Computed values

When MnRh2Ga [Fm-3m] (uniaxially strained by -0.75% along [001]) is calculated with MACE-MPA-0 (machine-learned potential) (remark: without LO-TO splitting), the ω_max(Γ) is 209 cm-1.
When SrLa2TiO6 [R-3] is calculated with DFT (PBEsol), the directionally averaged hole effective mass (harmonic mean) is 1.535 mₑ, the isotropic shear modulus μ (Hill approximation) is 47.88 GPa, the Young's modulus E in the Hill approximation is 124.6 GPa, the c11 is 220.2 GPa and the c12 is 93.72 GPa.
We ran DD-RSH-CAM on NbGaBr6 [R-3] and found that its calculated direct gap Eg,dir is 1.500 eV.
When Sr2PdLiN [P4/mmm] is calculated with PET-MAD-S 1.6 (machine-learned potential), the E_f is -0.56 eV atom⁻¹.
We ran rVV10 on fluorite-type PtGa2 [Fm-3m] (+1% uniaxial strain along [001]) and found that its atomic volume is 18.8 Å^3/atom. Experiment gives unstrained PtGa2 (Fm-3m) a volume of 17.21 Å³/atom (diffraction).
When NbWS2Te2 [P-6m2] (on the lattice of TiWS2Te2) is calculated with hybrid DFT (HSE06), the DOS within ~0.2 eV of EF is 0.603 states/eV per atom.
We ran SCAN+rVV10 on CSi3 [P-6m2] ((0001) in-plane biaxial strain of +2.25%) and found that its DOS within ~0.2 eV of EF is 0.110 states/eV per atom, its E(ε) − E(0) is 12.42 meV/atom and its average in-plane stress (tensile positive) is 5.961 GPa.
When AlP [P42/mnm] (+1.5% biaxial strain in the (100) plane) is calculated with DFT (r2SCAN), the unit cell dimension c is 3.951 Å, the theoretical density is 2.217 g/cc, the mean NN distance is 2.371 Å, the distance from aluminum to the closest atom in its first coordination shell is 2.371 Å, the longest Al–X distance (X = first-shell neighbor) is 2.400 Å and the strain along the (100) plane normal is -1.639 %. Experiment gives unstrained AlP (cubic, F-43m) a density of 2.4 g/cm³ (300 K).
We ran DFT (PBEsol) on Cs2AuBr [P4/mmm] and found that its atomic volume is 37.5 Å^3/atom.
We ran DFT (r2SCAN) on LiScAgAl [F-43m] and found that its atomic volume is 16.8 Å^3/atom.
We ran DFT (r2SCAN) on Ga2TeS [R3m] (remark: without LO-TO splitting) and found that its ω_max(Γ) is 210 cm-1.
We ran BEEF-vdW on CdHg5Te6 [P3m1] (uniaxially strained by +1.6% along [0001]) and found that its E(ε) − E(0) is 1.188 meV/atom and its σ (uniaxial, tension positive) is 0.654 GPa.
We ran DFT (r2SCAN) on Cr8MgGa [P-1] and found that its E_f is 0.37 eV atom⁻¹.
When CoInSi [P2_1/m] ((010) in-plane biaxial strain of +1%) is calculated with DFT (r2SCAN), the length of lattice vector a is 4.672 Å, the cell parameter along the b axis is 3.915 Å, the unit cell dimension c is 5.341 Å, the theoretical density is 7.196 g/cc, the mean NN distance is 2.412 Å and the distance from silicon to the closest atom in its first coordination shell is 2.289 Å.
We ran DFT (r2SCAN) on ZnSbAs2 [Cm] and found that its atomic volume is 22.3 Å^3/atom.
When PtPdAgIn [Pmmm] is calculated with MACE-MPA-0 (machine-learned potential), the bulk modulus is 128 GPa.